Simulation summary

## Ba3Ti2SnO9 (barium titanium tin oxide) (space group #65), at 2.5 GPa
CHGNet 0.3.0+D3(BJ) (machine-learned potential) results
volume per atom: 13 Å3/atom

## TaNb2P3 (space group Cm)
PET-MAD-S 1.6 (machine-learned potential) results
volume per atom: 16 Å3/atom

## As2In4NP (space group #8)
PET-OMat-S (machine-learned potential) results
volume per atom: 25 Å3/atom

## rhombohedral Bi2Se3 (space group R-3m)
GFN1-xTB (tight binding) results
volume per atom: 26 Å3/atom
experiment: volume = 28.38 Å³/atom (diffraction)